Simulation summary

formula, symmetry, system, functional, remark, result, measured
tetragonal IrNiPb₄, P4/mmm, -, DFT-LDA, -, N(E) within ~0.2 eV of EF 0.484 states/eV per atom, -
cubic HfNb₂O₇, Pa3̄, pressure: 2 GPa, r²SCAN, -, cell length a 9.052 Å; calculated density 4.266 g/cc; average nearest-neighbour interatomic distance 1.849 Å; shortest center-to-vertex distance in the Hf coordination polyhedron 2.054 Å; largest Hf–ligand distance in the first coordination shell 2.054 Å; volume change -4.612 %, -
Zr2Zn3Si, Pmm2, -, SG4, -, heat of formation -0.49 eV atom⁻¹, -
monoclinic ordered In₀.₂₅Al₀.₇₅N, Pm, -, PET-OMAD-S (machine-learned potential), -, bulk elastic modulus 177 GPa, -
trigonal GaB₂P₃, P3m1, -, WC, -, heat of formation -0.18 eV atom⁻¹, -
Hf2ZrS3Se3, P3m1, at 1 GPa, HSE06+D3, -, theoretical band-gap energy 0.89 eV, -
tetragonal In₂GeTe, I4̄2d, under biaxial strain of -0.8% in the (001) plane, PET-MAD-S 1.6 (machine-learned potential), without LO-TO splitting, highest phonon wavenumber at q = 0 (without LO–TO splitting) 244 1/cm, -
monoclinic BiPTe₂IBr, Pm, -, rVV10, -, "highest Γ-point phonon frequency of the simulation cell 265.4 1/cm; E_mix (ref. BiPTe₂I₂ and BiPTe₂Br₂, both Pm) 2.070 meV atom⁻¹", -
monoclinic Ba₆Se₃TeS₂, C2/m, under biaxial strain of -1% in the (001) plane, r²SCAN, -, strain energy Es 1.854 meV atom⁻¹; mean in-plane stress σ∥ (positive = tensile) -0.821 GPa, -
trigonal PdCuSb₂, P3̄m1, fixed PdAuSb₂ cell, AM05, -, theoretical band-gap energy 0.00 eV, -
rhombohedral Sr₂SbI, R3̄m, -, DFT-LDA, -, harmonic mean of the directional hole effective masses 0.429 m0, -
hexagonal CoGe, P6/mmm, -, HSE, -, lowest zone-center optical phonon frequency (negative if imaginary) -54.60 1/cm, -
orthorhombic La₆Cu₃Ni, Amm2, +0.5% strain applied along the [010] axis, r²SCAN, without LO-TO splitting, highest phonon wavenumber at q = 0 (without LO–TO splitting) 119 1/cm, -
trigonal ScZr₂N₃, P3̄m1, -, r2SCAN+SOC, -, heat of formation -2.05 eV atom⁻¹, -
orthorhombic LaSn, Cmcm, -, GGA-PBEsol, -, N(E) within ~0.2 eV of EF 0.828 states/eV per atom; ⟨vF⟩ 3.244 10⁵ m/s; direction-averaged Drude plasma frequency 2.871 eV; directionally averaged resistivity–mean free path product 22.15 10⁻¹⁶ Ω m², -
trigonal TiTaGaC, P3̄m1, -, GGA-PBEsol, -, mean atomic volume 13.7 Å3/atom, -
trigonal Pt₃Hg₂, P3̄m1, -, r²SCAN, without LO-TO splitting, highest phonon wavenumber at q = 0 (without LO–TO splitting) 163 1/cm, -
PbCd2SSe2, P3m1, -, GGA-PBEsol, -, lowest zone-center optical phonon frequency (negative if imaginary) 51.38 1/cm, -
orthorhombic HfIrRhNi, Pmmm, -, DFT-LDA, -, heat of formation -0.71 eV atom⁻¹, -
orthorhombic BaZrO₃, Imma, -, HSE, -, calculated density 6.231 g/cc; cell length a 5.929 Å; b lattice parameter 8.384 Å; lattice constant c 5.931 Å, "BaZrO3 (cubic, Pm-3m): density 6.26 g/cm³ (theoretical (X-ray) density)"
Hf₂InC MAX phase, P6₃/mmc, -, HSE, -, theoretical band-gap energy 0.00 eV, "band gap 0 eV (211 MAX phase, a metal, no gap)"
tetragonal Ti₅Pt₃, P4̄m2, -, PBEsol+DMFT, -, maximum dynamically screened moment of a d shell in the paramagnetic state 0.159 μ_B; largest equal-time local magnetic moment of any d shell 1.627 μ_B; quasiparticle mass enhancement 1.171, -
triclinic BaCu₂SiS₃Se, P1, -, PET-MAD-S 1.6 (machine-learned potential), -, bulk elastic modulus 40 GPa, -
phi-AgIn₂, I4/mcm, -, DFT-LDA, -, mean atomic volume 21.0 Å3/atom, volume 22.17 Å³/atom (diffraction)
orthorhombic V₅Si, Cmmm, -, SOGGA, -, mean atomic volume 12.7 Å3/atom, -
hexagonal Ti₄SbN₂S, P6̄m2, -, r²SCAN, -, heat of formation -1.47 eV atom⁻¹, -
Zn2Hg2SeTe3, P3m1, -0.8% biaxial strain in the (10-10) plane, r²SCAN, -, lowest zone-center optical phonon frequency (negative if imaginary) 18.17 1/cm, -
orthorhombic HfPb₂GeO₈, Pmmm, fixed HfSn₂GeO₈ cell, r²SCAN, -, average nearest-neighbour interatomic distance 1.970 Å; ⟨d⟩ from the Pb site to its 6 NNs 2.102 Å, -
YVOSe2, C2/m, at 10 GPa, GGA-PBEsol, -, N(E) within ~0.2 eV of EF 0.677 states/eV per atom; spin polarization ratio near the Fermi energy 90.85 %; maximum site-projected spin moment 1.617 μ_B, -
tetragonal Ti₄PtLi, P4/mmm, -, DFT-LDA, -, N(E) within ~0.2 eV of EF 0.588 states/eV per atom, -
monoclinic ordered Zr₀.₅Ti₀.₅SnSSe₃, Cm, -, DFT-LDA, doubtful: it includes the strain energy of another functional's geometry, "E_mix (ref. TiSnSSe₃ and ZrSnSSe₃, both P3m1) 1.997 meV atom⁻¹", -
tetragonal Zn₂YSi₂, P4/mmm, -, r²SCAN, -, N(E) within ~0.4 eV of EF 0.292 states/eV per atom; highest Γ-point phonon frequency of the simulation cell 474.6 1/cm, -